Simulation summary

CoFeNi2Pt2 (space group P-6m2, #187), 4 GPa | DFT (r2SCAN) | volume per atom: 12.4 Å³ per atom
C20H16Br4InS8Se8 (space group P-1, #2), 2 GPa | r2SCAN+D4 | volume per atom: 14.4 Å³ per atom
NiOF3 (space group C2/m), -2.4% uniaxial strain along [010] | r2SCAN+rVV10 | volume per atom: 12.0 Å³ per atom
AuC2HgTa4 (space group P-6m2, #187) | DFT (PBEsol) | volume per atom: 14.8 Å³ per atom
Bi4S7Sn (space group Cm, #8), -1.5% strain applied along the [100] axis | hybrid DFT (HSE06) | volume per atom: 26.4 Å³ per atom
B2CuGeO6 (space group R-3, #148) | DFT (PBEsol) | volume per atom: 8.7 Å³ per atom
V3B4 (space group Immm) | MACE-MPA-0 (machine-learned potential) | volume per atom: 8.6 Å³ per atom; vs lab value: volume = 8.52 Å³/atom (diffraction)
GdIn3Pd2 (space group P6/mmm, #191) | DFT (PBEsol) | volume per atom: 20.9 Å³ per atom
anatase-type ZrO2 (space group I41/amd) | DFT (r2SCAN) | volume per atom: 14.4 Å³ per atom; vs lab value: ZrO2 (P21/c): volume = 11.74 Å³/atom (diffraction)
ordered Sc0.5Al2.5BN4 (space group P3m1, #156) | PET-OMat-S (machine-learned potential) | volume per atom: 10.0 Å³ per atom
Cu3F3O3Te (space group R3, #146) | DFT (r2SCAN) | volume per atom: 12.3 Å³ per atom
Ni3Pb4Pt2 (space group P3m1, #156), 9 GPa | HSEsol | volume per atom: 17.1 Å³ per atom
In4P3Bi (space group I-42m) | DFT (r2SCAN) | volume per atom: 28.4 Å³ per atom
Al2CuNi (space group P4/mmm, #123) | BEEF-vdW | volume per atom: 12.8 Å³ per atom
CuFeIr6 (space group P4/mmm, #123), -2.4% strain applied along the [110] axis | SOGGA (remark: doubtful) | volume per atom: 13.1 Å³ per atom
CsHgTlCl6 (space group P312), +3% uniaxial strain along [11-20] | PET-MAD-S 1.6 (machine-learned potential) | volume per atom: 35.6 Å³ per atom